Calculated properties

At the r2SCAN+rVV10 level, CoC6H2O4N2·4H2O (space group C2/c, #15) shows a maximum local moment m_max of 2.58 μ_B, a μ_0M of 0.00 T and an energy of the lowest non-ferromagnetic order relative to the ferromagnetic state of -2 meV per magnetic atom. At the r2SCAN+U level, AlVO3 (space group R3c, #161) shows a maximum local moment m_max of 1.56 μ_B, a μ_0M of 0.50 T and an energy of the lowest non-ferromagnetic order relative to the ferromagnetic state of 8 meV per magnetic atom. At the r²SCAN level, MnGaAl (space group Amm2, #38) shows a maximum local moment m_max of 2.38 μ_B, a μ_0M of 0.00 T, an absolute DOS spin polarization at E_F of 0.00 % and an energy of the lowest non-ferromagnetic order relative to the ferromagnetic state of -34 meV per magnetic atom. According to r²SCAN, calcite-type vanadium(III) borate has a maximum local moment m_max of 1.60 μ_B, a μ_0M of 0.52 T and an energy of the lowest non-ferromagnetic order relative to the ferromagnetic state of 10 meV per magnetic atom. In experiments on VBO3 (R-3c), the saturation moment per atom is 0.362 μB (single crystal, static magnetisation). At the HSE level, V2OF5 (space group P1, #1) shows a maximum local moment m_max of 1.51 μ_B, a μ_0M of 0.00 T and an energy of the lowest non-ferromagnetic order relative to the ferromagnetic state of -2 meV per magnetic atom. At the r²SCAN level, BaSr3Y2Os2O12 (space group Pn-3, #201) shows a maximum local moment m_max of 1.36 μ_B, a μ_0M of 0.00 T and an energy of the lowest non-ferromagnetic order relative to the ferromagnetic state of -59 meV per magnetic atom. At the r2SCAN+U level, fingerite (Cu11V6O26) shows a maximum local moment m_max of 0.71 μ_B, a μ_0M of 0.00 T and an energy of the lowest non-ferromagnetic order relative to the ferromagnetic state of -9 meV per magnetic atom. At the r²SCAN level, ScIn (space group P4/mmm, #123) (remark: the magnetic order is undecided) shows a maximum local moment m_max of 0.40 μ_B, a μ_0M of 0.00 T, an absolute DOS spin polarization at E_F of 0.00 % and an energy of the lowest non-ferromagnetic order relative to the ferromagnetic state of -4 meV per magnetic atom. According to r²SCAN, CuGaCr4Se8 (space group F-43m, #216) (remark: the magnetic order is undecided) has a maximum local moment m_max of 2.91 μ_B, a μ_0M of 0.48 T, an absolute DOS spin polarization at E_F of 41 % and an energy of the lowest non-ferromagnetic order relative to the ferromagnetic state of 3 meV per magnetic atom. At the r²SCAN level, hauerite (manganese disulphide) (space group Pa-3, #205) shows a maximum local moment m_max of 4.28 μ_B, a μ_0M of 0.00 T and an energy of the lowest non-ferromagnetic order relative to the ferromagnetic state of -115 meV per magnetic atom. Experiment gives MnS2 (Pa-3) an ordered moment of 5 μB (for Mn, 4.2 K). At the r²SCAN level, Ti3Se4 (space group P63/m) shows a maximum local moment m_max of 0.60 μ_B, a μ_0M of 0.00 T, an absolute DOS spin polarization at E_F of 9 % and an energy of the lowest non-ferromagnetic order relative to the ferromagnetic state of -4 meV per magnetic atom. According to r²SCAN, Y2Fe5Ni3B2 (space group P6mm, #183) has a maximum local moment m_max of 2.93 μ_B, a μ_0M of 0.00 T, an absolute DOS spin polarization at E_F of 0.00 % and an energy of the lowest non-ferromagnetic order relative to the ferromagnetic state of -12 meV per magnetic atom. According to HSE, GdAgTe2 (space group P-421m, #113) (remark: the magnetic order is undecided) has a maximum local moment m_max of 7.04 μ_B, a μ_0M of 0.00 T and an energy of the lowest non-ferromagnetic order relative to the ferromagnetic state of -1 meV per magnetic atom. At the HSE level, MgMn8Si10O30 (space group P1, #1) (remark: the magnetic order is undecided) shows a maximum local moment m_max of 4.25 μ_B, a μ_0M of 0.00 T and an energy of the lowest non-ferromagnetic order relative to the ferromagnetic state of -7 meV per magnetic atom. According to r²SCAN, Chevrel-phase SrMo6S8 (remark: the magnetic order is undecided) has a maximum local moment m_max of 0.16 μ_B, a μ_0M of 0.07 T and an absolute DOS spin polarization at E_F of 19 %. At the r²SCAN level, Mn2Al3Si2 (space group Cm, #8) shows a maximum local moment m_max of 0.94 μ_B, a μ_0M of 0.00 T, an absolute DOS spin polarization at E_F of 0.00 % and an energy of the lowest non-ferromagnetic order relative to the ferromagnetic state of -8.8 meV per magnetic atom. At the r²SCAN level, ZrFe3Ge2 (space group P6/mmm, #191) shows a maximum local moment m_max of 2.61 μ_B, a μ_0M of 0.00 T, an absolute DOS spin polarization at E_F of 0.00 % and an energy of the lowest non-ferromagnetic order relative to the ferromagnetic state of -101 meV per magnetic atom. According to r²SCAN, Sr4Zn3Ga (space group Pm, #6) has a maximum local moment m_max of 0.04 μ_B, a μ_0M of 0.02 T and an absolute DOS spin polarization at E_F of 25 %. At the r2SCANh level, Ra2CuTeO6 (space group I4/mmm, #139) shows a maximum local moment m_max of 0.73 μ_B, a μ_0M of 0.00 T and an energy of the lowest non-ferromagnetic order relative to the ferromagnetic state of -24 meV per magnetic atom. At the r2SCAN+U level, Mg3VO4 (space group P2/c, #13) shows a maximum local moment m_max of 2.20 μ_B, a μ_0M of 0.00 T and an energy of the lowest non-ferromagnetic order relative to the ferromagnetic state of -144 meV per magnetic atom. At the r²SCAN level, Sr2FePdO6 (space group R-3) shows a maximum local moment m_max of 3.00 μ_B, a μ_0M of 0.00 T, an absolute DOS spin polarization at E_F of 0.00 % and an energy of the lowest non-ferromagnetic order relative to the ferromagnetic state of -18 meV per magnetic atom. At the HSE level, Zn2Cr3O8 (space group P63mc) (remark: the magnetic order is undecided) shows a maximum local moment m_max of 1.74 μ_B, a μ_0M of 0.52 T and an energy of the lowest non-ferromagnetic order relative to the ferromagnetic state of 0.0 meV per magnetic atom. According to r²SCAN, MgPuO4 (space group Cmmm) has a maximum local moment m_max of 1.95 μ_B, a μ_0M of 0.00 T and an energy of the lowest non-ferromagnetic order relative to the ferromagnetic state of -3 meV per magnetic atom. According to r²SCAN, CuNi2O4 (space group Fd-3m, #227) has a maximum local moment m_max of 0.82 μ_B, a μ_0M of 0.17 T and an absolute DOS spin polarization at E_F of 100 %. At the r²SCAN level, Sr2La2MgMnO8 (space group Pmm2, #25) shows a maximum local moment m_max of 2.44 μ_B, a μ_0M of 0.00 T and an energy of the lowest non-ferromagnetic order relative to the ferromagnetic state of -4 meV per magnetic atom. According to r²SCAN, Co8Ge (space group I4/mmm) has a maximum local moment m_max of 1.89 μ_B, a μ_0M of 1.65 T, an absolute DOS spin polarization at E_F of 57 % and an energy of the lowest non-ferromagnetic order relative to the ferromagnetic state of 221 meV per magnetic atom. At the r²SCAN level, orthorhombic gallium iron oxide (space group Pna21, #33) shows a maximum local moment m_max of 3.73 μ_B, a μ_0M of 0.00 T and an energy of the lowest non-ferromagnetic order relative to the ferromagnetic state of -246 meV per magnetic atom. Measurements on FeGaO3 (Pna21) find an ordered moment of 4.5 μB (Pc2_1n, for Fe, Fe2 site) and a saturation moment per atom of 0.09 μB (orthorhombic Pc2_1n, ceramic, 5 K, vibrating sample magnetometry). According to r2SCAN+U, LiNi2O4 (space group Imma, #74) has a maximum local moment m_max of 0.95 μ_B, a μ_0M of 0.18 T and an energy of the lowest non-ferromagnetic order relative to the ferromagnetic state of 3.5 meV per magnetic atom. At the r²SCAN level, Fe13Ir3 (space group Pm-3m, #221) shows a maximum local moment m_max of 2.99 μ_B, a μ_0M of 2.28 T, an absolute DOS spin polarization at E_F of 28 % and an energy of the lowest non-ferromagnetic order relative to the ferromagnetic state of 147 meV per magnetic atom. At the r²SCAN level, L10 FeNi (space group P4/mmm, #123) shows a maximum local moment m_max of 2.95 μ_B, a μ_0M of 1.84 T, an absolute DOS spin polarization at E_F of 55 % and an energy of the lowest non-ferromagnetic order relative to the ferromagnetic state of 135.8 meV per magnetic atom. In experiments on FeNi (Fm-3m), the saturation magnetisation is 1.6 T (300 K, saturation flux density, quasi-static). In experiments on FeNi (alloy, Fm-3m), the ordered moment is 2.6 μB (for Fe, neutron diffuse scattering). At the r²SCAN level, Ti4CoBi2 (space group I4/mcm) (remark: the magnetic order is undecided) shows a maximum local moment m_max of 0.40 μ_B, a μ_0M of 0.00 T, an absolute DOS spin polarization at E_F of 0.00 % and an energy of the lowest non-ferromagnetic order relative to the ferromagnetic state of -4 meV per magnetic atom. According to r²SCAN, Ta3AlC (space group Pm-3m, #221) (remark: the magnetic order is undecided) has a maximum local moment m_max of 0.14 μ_B, a μ_0M of 0.17 T, an absolute DOS spin polarization at E_F of 4 % and an energy of the lowest non-ferromagnetic order relative to the ferromagnetic state of 3 meV per magnetic atom.